PET-OMAD-S (machine-learned potential) run on HfZrTiN3 (P3m1, No. 156) finished: Hill shear modulus = 142.1 GPa, E_VRH = 357.9 GPa, C11 = 421.2 GPa, C12 = 134.9 GPa, C13 = 184.8 GPa, C33 = 381.6 GPa
DFT (PBEsol) run on AlIn3AsSb3 (R3m, No. 160) finished: Hill shear modulus = 22.38 GPa, E_VRH = 57.90 GPa, C11 = 81.30 GPa, C12 = 30.56 GPa, C13 = 27.07 GPa, C33 = 89.44 GPa
SevenNet-0 (machine-learned potential) run on Ba2ZrSnO6 (P4/mmm) finished: Hill shear modulus = 84.94 GPa, E_VRH = 213.5 GPa, C11 = 259.5 GPa, C12 = 96.33 GPa, C13 = 85.56 GPa, C33 = 261.8 GPa
MACE-MPA-0 (machine-learned potential) run on Fe2NF (R-3m) finished: Hill shear modulus = 34.68 GPa, E_VRH = 95.78 GPa, C11 = 205.9 GPa, C12 = 84.76 GPa, C13 = 86.53 GPa, C33 = 295.3 GPa
PET-MAD-S 1.6 (machine-learned potential) run on CuAl3 (Pm-3m, No. 221) finished: Hill shear modulus = 43.77 GPa, E_VRH = 114.5 GPa, C11 = 169.9 GPa, C12 = 64.31 GPa, C44 = 38.60 GPa, Voigt-Reuss-Hill Poisson ratio ν_VRH = 0.308
MACE-MPA-0 (machine-learned potential) run on TaCuAl2 (I-4m2, No. 119) finished: Hill shear modulus = 45.91 GPa, E_VRH = 125.2 GPa, C11 = 187.2 GPa, C12 = 179.3 GPa, C13 = 102.3 GPa, C33 = 235.2 GPa
vdW-DF run on ferroelectric LiNbO3 (R3c) finished: Hill shear modulus = 48.38 GPa, E_VRH = 124.9 GPa, C11 = 180.4 GPa, C12 = 57.08 GPa, C13 = 55.56 GPa, C33 = 200.7 GPa; vs observed: shear modulus = 68 GPa, Young's modulus = 170 GPa, C11 = 203 GPa (single crystal, constant field), C12 = 53 GPa (single crystal, constant field), C13 = 75 GPa (single crystal, constant field), C33 = 234.6 GPa (296 K, ultrasonic velocities)
PET-MAD-S 1.6 (machine-learned potential) run on Pt2CuAl (I-4m2, No. 119) finished: Hill shear modulus = 47.17 GPa, E_VRH = 130.6 GPa, C11 = 230.6 GPa, C12 = 184.6 GPa, C13 = 151.8 GPa, C33 = 261.2 GPa
PET-MAD-S 1.6 (machine-learned potential) run on Sn2SbI (P4/mmm) finished: Hill shear modulus = 9.97 GPa, E_VRH = 27.37 GPa, C11 = 51.13 GPa, C12 = 41.20 GPa, C13 = 11.75 GPa, C33 = 90.20 GPa
DFT (PBE) run on rock-salt BaTe (Fm-3m) finished: Hill shear modulus = 16.56 GPa, E_VRH = 41.67 GPa, C11 = 67.02 GPa, C12 = 9.58 GPa, C44 = 11.26 GPa
DFT (PBE) run on InGa2AlO6 (R3, No. 146) finished: Hill shear modulus = 85.83 GPa, E_VRH = 223.0 GPa, C11 = 341.6 GPa, C12 = 153.9 GPa, C13 = 101.4 GPa
PET-MAD-S 1.6 (machine-learned potential) run on NbMo3C2N2 (Pm) finished: Hill shear modulus = 180.2 GPa, E_VRH = 448.7 GPa, Voigt-Reuss-Hill Poisson ratio ν_VRH = 0.245, speed of sound (longitudinal, polycrystalline) = 7.944 km/s, shear sound speed (polycrystalline) = 4.619 km/s, Debye temperature derived from elastic moduli = 693.8 K
PET-OMat-S (machine-learned potential) run on PtRh3CuAl3 (P4mm, No. 99) finished: Hill shear modulus = 79.43 GPa, E_VRH = 208.8 GPa, C11 = 251.6 GPa, C12 = 166.6 GPa, C13 = 144.3 GPa, C33 = 276.1 GPa
PET-OMat-S (machine-learned potential) run on MnFePdNi5 (Pmm2, No. 25) finished: Hill shear modulus = 85.90 GPa, E_VRH = 219.5 GPa, Voigt-Reuss-Hill Poisson ratio ν_VRH = 0.278, speed of sound (longitudinal, polycrystalline) = 5.576 km/s, shear sound speed (polycrystalline) = 3.093 km/s, Debye temperature derived from elastic moduli = 450.5 K
PET-OMat-S (machine-learned potential) run on Cd5Be2S7 (R3m, No. 160) finished: Hill shear modulus = 17.32 GPa, E_VRH = 47.23 GPa, C11 = 72.12 GPa, C12 = 46.93 GPa, C13 = 41.99 GPa, C33 = 125.2 GPa
revPBE run on hexagonal diamond Si (P63/mmc, No. 194) finished: Hill shear modulus = 61.31 GPa, E_VRH = 148.7 GPa, C11 = 175.6 GPa, C12 = 47.35 GPa, C13 = 32.06 GPa; vs observed: Si (Fd-3m): shear modulus = 65.97 GPa (298 K), Young's modulus = 160 GPa (roughly)
MACE-MPA-0 (machine-learned potential) run on SbNiO3 (R-3c, No. 167) (remark: doubtful: it relaxed to a cell whose proportions differ from the given one's by over 8%) finished: Hill shear modulus = 55.17 GPa, E_VRH = 146.8 GPa, C11 = 270.3 GPa, C12 = 168.9 GPa, C13 = 88.40 GPa, C33 = 159.6 GPa
SevenNet-0 (machine-learned potential) run on L12 TiPt3 (Pm-3m, No. 221), lattice fixed to that of TiAl3 finished: Hill shear modulus = 51.34 GPa, E_VRH = 142.7 GPa, C11 = 274.6 GPa, C12 = 185.0 GPa, C44 = 56.24 GPa, Voigt-Reuss-Hill Poisson ratio ν_VRH = 0.389
MACE-MPA-0 (machine-learned potential) run on Zr7NiSi8 (Pm) finished: Hill shear modulus = 74.04 GPa, E_VRH = 185.8 GPa, Voigt-Reuss-Hill Poisson ratio ν_VRH = 0.255, speed of sound (longitudinal, polycrystalline) = 6.366 km/s, shear sound speed (polycrystalline) = 3.650 km/s, Debye temperature derived from elastic moduli = 467.5 K
PET-OMAD-S (machine-learned potential) run on GeSi11 (Pmm2) finished: Hill shear modulus = 49.52 GPa, E_VRH = 124.6 GPa, Voigt-Reuss-Hill Poisson ratio ν_VRH = 0.258, Vickers hardness predicted by an empirical model = 7.478 GPa, speed of sound (longitudinal, polycrystalline) = 7.630 km/s, shear sound speed (polycrystalline) = 4.356 km/s
GFN1-xTB (tight binding) run on zinc blende Si0.5Ge0.5 finished: Hill shear modulus = 38.81 GPa, E_VRH = 99.55 GPa, energy relative to the Imm2 phase = 12.73 meV/atom
SevenNet-l3i5 (machine-learned potential) run on V2MnFe (P4/mmm) finished: Hill shear modulus = 41.20 GPa, E_VRH = 117.1 GPa, C11 = 333.0 GPa, C12 = 228.3 GPa, C13 = 201.0 GPa, C33 = 300.7 GPa
SevenNet-0 (machine-learned potential) run on fct CoPt finished: Hill shear modulus = 69.18 GPa, E_VRH = 187.2 GPa, C11 = 339.4 GPa, C12 = 142.2 GPa, C13 = 179.4 GPa, C33 = 245.5 GPa; vs observed: CoPt (phase not stated): Young's modulus = 196.13 GPa (tempered after quenching, partly ordered)
SevenNet-l3i5 (machine-learned potential) run on MnCoB2 (I-4m2) finished: Hill shear modulus = 83.48 GPa, E_VRH = 224.7 GPa, C11 = 351.4 GPa, C12 = 215.0 GPa, C13 = 183.2 GPa, C33 = 328.0 GPa
DFT (PBE) run on YInN2 (P4/nmm, No. 129), lattice fixed to that of ScInN2 finished: Hill shear modulus = 138.6 GPa, E_VRH = 353.0 GPa, C11 = 445.7 GPa, C12 = 193.6 GPa, C13 = 156.0 GPa
PET-MAD-S 1.6 (machine-learned potential) run on OsPBi (Pmn21, No. 31) finished: Hill shear modulus = 97.19 GPa, E_VRH = 238.9 GPa, Voigt-Reuss-Hill Poisson ratio ν_VRH = 0.229, speed of sound (longitudinal, polycrystalline) = 4.739 km/s, shear sound speed (polycrystalline) = 2.809 km/s, Debye temperature derived from elastic moduli = 345.1 K
SevenNet-l3i5+D3(BJ) (machine-learned potential) run on NaLiTaNbO6 (R3, No. 146) finished: Hill shear modulus = 53.53 GPa, E_VRH = 137.8 GPa, C11 = 190.5 GPa, C12 = 62.23 GPa, C13 = 66.99 GPa, C33 = 195.2 GPa
PET-OMAD-S (machine-learned potential) run on Cu2CaSiTe4 (I-42m, No. 121) finished: Hill shear modulus = 6.69 GPa, E_VRH = 19.12 GPa, C11 = 65.50 GPa, C12 = 54.18 GPa, C13 = 38.89 GPa, C33 = 42.41 GPa
SevenNet-l3i5 (machine-learned potential) run on Pb2NbTiO6 (R3m) finished: Hill shear modulus = 54.19 GPa, E_VRH = 141.1 GPa, C11 = 208.5 GPa, C12 = 82.56 GPa, C13 = 78.18 GPa, C33 = 175.9 GPa
DFT (PBE) run on YScInN3 (P3m1) finished: Hill shear modulus = 95.89 GPa, E_VRH = 242.1 GPa, C11 = 328.2 GPa, C12 = 102.7 GPa, C13 = 85.03 GPa
SevenNet-l3i5 (machine-learned potential) run on ScBi2FeO6 (R3, No. 146) finished: Hill shear modulus = 45.70 GPa, E_VRH = 119.5 GPa, C11 = 200.8 GPa, C12 = 109.1 GPa, C13 = 56.31 GPa, C33 = 131.3 GPa
SevenNet-0 (machine-learned potential) run on ScGeSbTe4 (Cccm) finished: Hill shear modulus = 20.14 GPa, E_VRH = 51.83 GPa, highest Γ-point phonon frequency of the simulation cell = 161.2 cm^-1, relative energy E_rel (reference: I-4m2 ordering) = -15.30 meV/atom, Voigt-Reuss-Hill Poisson ratio ν_VRH = 0.287, speed of sound (longitudinal, polycrystalline) = 3.425 km/s